{"compound": "Ag4La5Si", "space_group": "No. 123", "method": "PET-OMAD-S (machine-learned potential)", "VRH shear modulus G [GPa]": 13.86, "VRH-averaged elastic modulus E [GPa]": 38.48, "single-crystal elastic constant C11 [GPa]": 72.92, "single-crystal elastic constant C12 [GPa]": 60.95, "single-crystal elastic constant C13 [GPa]": 49.60, "single-crystal elastic constant C33 [GPa]": 60.86}
{"compound": "As2Sc3Se", "space_group": "No. 194", "system": "+1.5% uniaxial strain parallel to [0001]", "method": "PBEsol", "D(E) averaged from about 0.4 eV below to about 0.4 eV above EF [states/eV per atom]": 0.319, "E_strain [meV per atom]": 1.716, "uniaxial tensile stress (negative in compression) [GPa]": 1.832}
{"compound": "Al2BaHf2O8", "space_group": "No. 147", "method": "r²SCAN", "bulk modulus B [GPa]": 73}
{"compound": "MnFe2Si", "space_group": "Fm-3m", "system": "-1.5% biaxial strain in the (001) plane", "method": "r²SCAN", "D(E) averaged from about 0.2 eV below to about 0.2 eV above EF [states/eV per atom]": 0.679, "average vF [10⁵ m/s]": 1.664, "spin polarization near the Fermi level [%]": 98.37, "largest atomic spin magnetic moment [Bohr magnetons]": 2.752, "average in-plane normal stress (+ tensile, − compressive) [GPa]": -1.374}
{"compound": "BeZnGe2N4", "space_group": "Ama2", "method": "LAK", "remark": "doubtful: it includes the strain energy of another functional's geometry", "configurational energy (I-4 ordering taken as zero) [meV per atom]": 70.38}
{"compound": "C2I4O2Pt2", "space_group": "No. 15", "method": "r2SCAN0", "calculated band gap [eV]": 3.56}
{"compound": "Mn5V4", "space_group": "No. 139", "method": "PET-OMat-S (machine-learned potential)", "remark": "without LO-TO splitting", "ω_max(Γ) [cm^-1]": 363}
{"compound": "BHf4P3", "space_group": "No. 221", "system": "under an applied pressure of 1.5 GPa", "method": "MS1", "volume per atom [Å^3/atom]": 16.7}
{"compound": "Co2Lu4NiZn", "space_group": "No. 166", "method": "HSE03", "calculated band gap [eV]": 0.00}
{"compound": "Cu3Hf2Ti2", "space_group": "No. 156", "method": "HSE06", "E_f [eV per atom]": 0.05}
{"compound": "ThCr2Si2-type As2BaRh2", "system": "-1% uniaxial strain parallel to [001]", "lab value": "unstrained As2BaRh2 (tetragonal ThCr2Si2 type, I4/mmm): a = 4.053, c = 12.77 Å (single crystal X-ray diffraction)", "method": "r²SCAN", "lattice parameter a [angstrom]": 4.066, "lattice parameter c [angstrom]": 12.90, "mass per unit volume [g/cm³]": 7.677, "⟨dNN⟩ [angstrom]": 2.643, "shortest As–neighbor distance in the first coordination shell [angstrom]": 2.447, "maximum first-shell bond length around arsenic [angstrom]": 2.447}
{"compound": "CrIr6V", "space_group": "No. 123", "method": "LDA", "net magnetization [μB per atom]": 0.15}
{"compound": "lithium orthoantimonate", "space_group": "No. 139", "system": "in the unit cell of Li3UO4", "method": "PBEsol", "calculated Eg^dir [eV]": 1.741}
{"compound": "HfGeSi2O8", "space_group": "P3", "system": "+1.6% biaxial strain in the (0001) plane", "method": "HSE06@PBE", "calculated Eg^dir [eV]": 6.416}
{"compound": "Al2CoSi2", "space_group": "No. 12", "method": "MACE-MPA-0 (machine-learned potential)", "bulk modulus B [GPa]": 117}
{"compound": "brookite (titanium dioxide)", "system": "-0.75% isotropic strain within the (001) plane", "lab value": "unstrained TiO2 (Pbca): volume 10.72 Å³/atom (diffraction)", "method": "GFN1-xTB (tight binding)", "volume per atom [Å^3/atom]": 9.5}
{"compound": "C2H6N10S2", "space_group": "No. 2", "system": "+0.5% isotropic strain within the (001) plane", "method": "r2SCAN+D3(BJ)", "calculated Eg^dir [eV]": 2.546}
{"compound": "AlAuTi", "space_group": "No. 194", "system": "+1.5% biaxial strain in (10-10), no Poisson relaxation", "method": "r²SCAN", "⟨dNN⟩ [angstrom]": 2.680, "shortest Al–neighbor distance in the first coordination shell [angstrom]": 2.559, "maximum first-shell bond length around aluminum [angstrom]": 2.965}
{"compound": "Au2Sc2Zn3", "space_group": "No. 12", "method": "PBEsol", "volume per atom [Å^3/atom]": 17.2}
{"compound": "Ag2Cu2Zn", "space_group": "R-3m", "system": "on the lattice of Pt2Cu2Zn", "method": "r²SCAN", "calculated band gap [eV]": 0.00}
{"compound": "Bi2GaIn2P", "space_group": "No. 119", "method": "PBEsol", "volume per atom [Å^3/atom]": 31.3}
{"compound": "sulfuryl chloride", "space_group": "No. 43", "system": "under an applied pressure of 1 GPa", "method": "rev-vdW-DF2", "remark": "doubtful: it relaxed to a cell whose proportions differ from the given one's by over 8%", "hole effective mass mh* harmonically averaged over directions [m_e]": 4.159}
{"compound": "CuAuSn8", "space_group": "C222", "system": "+1.6% biaxial strain in the (010) plane, other dimensions held", "method": "r²SCAN", "remark": "doubtful", "D(E) averaged from about 0.2 eV below to about 0.2 eV above EF [states/eV per atom]": 0.445}
{"compound": "AgAlHfSe4", "space_group": "No. 82", "method": "SCAN", "hole effective mass mh* harmonically averaged over directions [m_e]": 1.266}